Calculated properties

At the WC level, an ultrathin sheet of Hf3S4Se2 shows a calculated widest band gap in the vicinity of the Fermi level of 0.865 eV and a calculated E_gap (HOMO-LUMO) of 0.865 eV. At the PBE level, a substitutional cadmium impurity at the aluminum site in chalcopyrite copper aluminium ditelluride (substituted fraction x = 1/8) shows a calculated widest band gap in the vicinity of the Fermi level of 0.951 eV and a calculated E_gap (HOMO-LUMO) of 0.000 eV. Experimentally, undoped CuAlTe2 (chalcopyrite, I-42d) has a band gap of 2.06 eV (300 K). At the PBEsol level, MgZn3S4 [P3m1] (at a (0001) biaxial strain of +1%) shows a calculated widest band gap in the vicinity of the Fermi level of 2.229 eV and a calculated E_gap (HOMO-LUMO) of 2.229 eV. In experiments on Zn0.75Mg0.25S (alloy, P63mc), the band gap is 3.95 eV (film, 300 K, optical transmission). At the PBEsol level, GeSiC2 [R3m] shows a calculated widest band gap in the vicinity of the Fermi level of 0.289 eV and a calculated E_gap (HOMO-LUMO) of 0.289 eV. At the PBE level, a neutral H interstitial in NaInSe2 [R-3m] (28-atom cell) shows a calculated widest band gap in the vicinity of the Fermi level of 1.028 eV and a calculated E_gap (HOMO-LUMO) of 0.000 eV. At the LDA level, a substitutional chlorine impurity at the selenium site in MoSSe [P-6m2] (substituted fraction x = 1/8) shows a calculated widest band gap in the vicinity of the Fermi level of 0.661 eV and a calculated E_gap (HOMO-LUMO) of 0.000 eV. Experimentally, MoSSe (P3m1) has a band gap of 1.96 eV (film, 1 layer, 13 K, scanning tunnelling spectroscopy). According to revPBE, a neutral indium monovacancy in Rb3InS3 [C2/m] (28-atom supercell) has a calculated widest band gap in the vicinity of the Fermi level of 2.361 eV and a calculated E_gap (HOMO-LUMO) of 0.036 eV. At the HSE06@PBE level, a neutral O interstitial in SrAu2O4 [I41/a] (28-atom cell) shows a calculated widest band gap in the vicinity of the Fermi level of 3.273 eV and a calculated E_gap (HOMO-LUMO) of 3.273 eV. According to PBEsol, a substitutional silicon impurity at the bismuth site in potassium hexafluorobismuthate(V) [P4_2/mcm] (substituted fraction x = 1/4) has a calculated widest band gap in the vicinity of the Fermi level of 5.178 eV and a calculated E_gap (HOMO-LUMO) of 0.000 eV. At the SCAN level, Sc3InN4 [P2/c] shows a calculated widest band gap in the vicinity of the Fermi level of 1.500 eV and a calculated E_gap (HOMO-LUMO) of 1.500 eV. According to PBE, HfTi3O8 [Immm] has a calculated widest band gap in the vicinity of the Fermi level of 1.988 eV and a calculated E_gap (HOMO-LUMO) of 1.988 eV. According to HSE06@PBE, GeSiO4 [C2221] has a calculated widest band gap in the vicinity of the Fermi level of 6.142 eV and a calculated E_gap (HOMO-LUMO) of 6.142 eV. At the PBEsol level, nitrate of soda [C2/c] shows a calculated widest band gap in the vicinity of the Fermi level of 3.002 eV and a calculated E_gap (HOMO-LUMO) of 3.002 eV. According to PBE, a substitutional scandium impurity at the indium site in InGaAl2N4 [R3m] (substituted fraction x = 1/4) has a calculated widest band gap in the vicinity of the Fermi level of 1.566 eV and a calculated E_gap (HOMO-LUMO) of 1.566 eV. According to HSE06@PBE, a neutral Sn-on-Si antisite in SnSiO4 [Cmmm] (under +1.5% of biaxial strain in the (010) plane ({110} on the underlying tetragonal axes), 24-atom cell) has a calculated widest band gap in the vicinity of the Fermi level of 3.821 eV and a calculated E_gap (HOMO-LUMO) of 3.821 eV. According to PBE+D3, a substitutional tin impurity at the aluminum site (site 5 of 5) in GaAl5N6 [Cm] (20% Sn doping) has a calculated widest band gap in the vicinity of the Fermi level of 2.049 eV and a calculated E_gap (HOMO-LUMO) of 0.000 eV. At the PBE level, Al2InGa9N12 [Cm] shows a calculated widest band gap in the vicinity of the Fermi level of 2.106 eV and a calculated E_gap (HOMO-LUMO) of 2.106 eV. At the WC level, FeAl2F9 [P-3m1] shows a calculated widest band gap in the vicinity of the Fermi level of 3.002 eV and a calculated E_gap (HOMO-LUMO) of 1.957 eV. At the optB88-vdW level, ScAlP2 [P3m1] shows a calculated widest band gap in the vicinity of the Fermi level of 1.641 eV and a calculated E_gap (HOMO-LUMO) of 1.641 eV. At the PBEsol level, Rb3NbO8 [I-42m] shows a calculated widest band gap in the vicinity of the Fermi level of 2.828 eV and a calculated E_gap (HOMO-LUMO) of 2.828 eV. At the r2SCANh level, a neutral barium monovacancy in tetragonal barium metatitanate (40-atom supercell) shows a calculated widest band gap in the vicinity of the Fermi level of 2.296 eV, a calculated E_gap (HOMO-LUMO) of 0.000 eV and a highest spin moment of any atom of 0.163 μ_B. In experiments on undoped BaTiO3 (P4mm), the band gap is 3.3 eV. At the r2SCANh level, a substitutional magnesium impurity at the zinc site in CdZnO2 [P3m1] (25% Mg doping) shows a calculated widest band gap in the vicinity of the Fermi level of 1.414 eV and a calculated E_gap (HOMO-LUMO) of 1.414 eV. At the PBEsol level, a neutral aluminum monovacancy (site 2 of 2) in Sc5Al3N8 [C2/m] (32-atom supercell) (remark: doubtful: the moment doesn't fit the electron count, so bands are partly filled on this k-mesh) shows a calculated widest band gap in the vicinity of the Fermi level of 0.659 eV and a calculated E_gap (HOMO-LUMO) of 0.000 eV. At the PBE+D3(BJ) level, a neutral zinc antisite on the magnesium site in MgZnO2 [Pmn2_1] (32-atom supercell) shows a calculated widest band gap in the vicinity of the Fermi level of 1.638 eV and a calculated E_gap (HOMO-LUMO) of 1.638 eV. Measurements on MgZnO2 (alloy, P63mc) find a band gap of 4.5 eV (film).